Simulation summary

With SevenNet-l3i5 (machine-learned potential), we obtain for NiPtH6 (R-3, No. 148) (remark: without LO-TO splitting) a top zone-centre optical mode of 1608 cm^-1.

Calculations on Tl2Cu6Se3S (Cm, No. 8) with r2SCAN meta-GGA (remark: doubtful) yield a CBM effective mass of 0.33 m_e.

Calculations on LaIn2O4I (P4/mmm, No. 123) with DFT-LDA yield an E_f of -2.10 eV atom⁻¹.

With AM05, we obtain for CoNi3Cu2 (P2/m, No. 10) a density of states within about 0.2 eV of the Fermi energy of 1.139 states/eV per atom, a degree of spin polarisation around EF of -65.66 % and a largest atomic spin magnetic moment of 1.666 μB.

With DFT (PBEsol), we obtain for BaPdH2 (R-3m, No. 166) a volume per atom of 19.1 Å³/atom.

With r2SCAN meta-GGA, we obtain for Li2GeSe3 (Imm2, No. 44) ((001) plane strained biaxially by +2%) a total energy per atom referenced to zero strain of 2.742 meV atom⁻¹ and a mean in-plane stress (negative in compression) of 0.910 GPa.

In experiments on ZrGa (I41/amd), the volume is 19.20 Å³/atom (diffraction). Calculations on ZrGa (P4/mmm, No. 123) with DFT (PBEsol) yield a volume per atom of 18.2 Å³/atom.

With r2SCAN meta-GGA, we obtain for Cu8Ga (I4/mmm, No. 139) a crystal density of 9.072 g cm⁻³, an average nearest-neighbour interatomic distance of 2.530 angstrom, a lattice constant a of 7.643 angstrom, a c-axis lattice parameter of 3.623 angstrom and an average of the 12 shortest interatomic distances from the Ga site of 2.564 angstrom.

With r2SCAN meta-GGA, we obtain for InAl2N3 (P-3m1, No. 164) a computed VBM–CBM gap of 3.20 eV.

Calculations on MgAg3 (Pmmm) with LAK yield a density of states within about 0.2 eV of the Fermi energy of 0.277 states/eV per atom and a mean Fermi velocity ⟨vF⟩ of 11.55 10⁵ m/s.

Calculations on Sc4Zr2Bi2ON (I4/mmm) with DFT-LDA yield a volume per atom of 17.3 Å³/atom.

Calculations on La2In3Ge (Pmm2, No. 25) with r²SCAN+SOC (remark: doubtful) yield a density of states within about 0.2 eV of the Fermi energy of 0.421 states/eV per atom.

Calculations on Rh5Mg (Cmmm, No. 65) with DFT (PBEsol) yield a density of states within about 0.2 eV of the Fermi energy of 1.224 states/eV per atom.

Calculations on Sc2AsBi (P63/mmc) (at 1.5 GPa) with DFT (PBEsol) yield a lowest Γ-point phonon frequency excluding acoustic modes (imaginary reported as negative) of 60.13 cm^-1.

Calculations on MgSnTeO6 (P312, No. 149) with DD-r²SCANH yield a computed minimum vertical band gap of 5.635 eV.

With GFN1-xTB (tight binding), we obtain for Ti4ZrV3C4 (R3m, No. 160) (remark: doubtful: it relaxed to a cell whose proportions differ from the given one's by over 8%) a volume per atom of 11.7 Å³/atom.

Calculations on Ga5AlP3N3 (P3m1, No. 156) with DFT (PBEsol) yield an incompressibility of 111 GPa.

Calculations on LuY2Cu (P4/mmm, No. 123) with SevenNet-0 (machine-learned potential) yield a lowest Γ-point phonon frequency excluding acoustic modes (imaginary reported as negative) of 47.63 cm^-1.

Calculations on ZrTa2Rh9 (P-3m1, No. 164) with r2SCAN meta-GGA yield a lowest Γ-point phonon frequency excluding acoustic modes (imaginary reported as negative) of 97.62 cm^-1.

Calculations on YRu2GeSi (I4mm, No. 107) with r²SCAN+SOC yield an E_f of -0.85 eV atom⁻¹.

Calculations on RbYLuF7 (Amm2, No. 38) (in the CsYLuF7 lattice) with DFT (PBEsol) yield a lowest Γ-point phonon frequency excluding acoustic modes (imaginary reported as negative) of 44.02 cm^-1, a direction-averaged optical dielectric constant of 2.224 and a static refractive index n(0) averaged over directions of 1.491.

Calculations on BaRaPd2O6 (P3m1) with r²SCAN+D3(BJ) yield a lowest Γ-point phonon frequency excluding acoustic modes (imaginary reported as negative) of 62.93 cm^-1, a direction-averaged optical dielectric constant of 5.306, a static refractive index n(0) averaged over directions of 2.303 and a refractive index difference ne − no of 0.670.

With DFT (PBEsol), we obtain for Cd2Hg2SeTe3 (P3m1, No. 156) an E_f of -0.27 eV atom⁻¹.

With r2SCAN meta-GGA, we obtain for CuAu-ordered Ga0.5Al0.5N an E_f of -1.17 eV atom⁻¹.